Simulation summary

Compound & Space group & Case & Theory & Remark & Result & lab value \\
\hline
trigonal In$_2$AlP$_2$As & P3m1 & - & PET-MAD-S 1.6 (machine-learned potential) & - & G$_{VRH}$ 32.47 GPa; VRH Young's modulus 83.64 GPa; elastic stiffness constant C$_{11}$ 116.2 GPa; elastic stiffness constant C$_{12}$ 44.49 GPa; elastic stiffness constant C$_{13}$ 36.20 GPa; elastic stiffness constant C$_{33}$ 125.6 GPa & - \\
tetragonal AgYPd$_2$ & P4/mmm & - & PBEsol & - & product of resistivity and electron mean free path, averaged over directions 17.38 10⁻¹⁶ Ω m²; (ρλ)_ab 16.60 10⁻¹⁶ Ω m²; (ρλ)_c 19.18 10⁻¹⁶ Ω m²; Poisson's ratio ν$_H$ in the Hill approximation 0.358 & - \\
tetragonal Na$_2$LiTaS$_4$ & P$\bar{4}$2m & - & PBEsol & - & effective mass of electrons 1.73 m_0 & - \\
tetragonal NaCuC$_2$ & P4/mmm & - & MGGAC & - & effective mass of electrons 0.36 m_0 & - \\
cubic iron monosilicide & Pm$\bar{3}$m & -2% (111) biaxial strain & PBEsol & without LO-TO splitting & ω$_{max}$(Γ) 374 cm^-1 & unstrained FeSi (cubic, P213): highest zone-centre phonon = 466 cm⁻¹ (single crystal, 20 K, infrared reflectivity with Kramers-Kronig analysis) \\
trigonal KNaCu$_2$Te$_2$ & P$\bar{3}$m1 & - & PBEsol+D3 & doubtful: it includes the strain energy of another functional's geometry & formation energy -0.44 eV atom⁻¹ & - \\
tetragonal BaMgAl$_3$ & I$\bar{4}$m2 & +1% [100] uniaxial strain & PBEsol & - & volume 24.6 Å^3/atom & - \\
monoclinic PS & C2/c & at 4 gigapascals & r2SCAN+D3(BJ) & - & volume 19.4 Å^3/atom & PS (C2/c) at ambient pressure: volume = 23.57 Å³/atom (diffraction) \\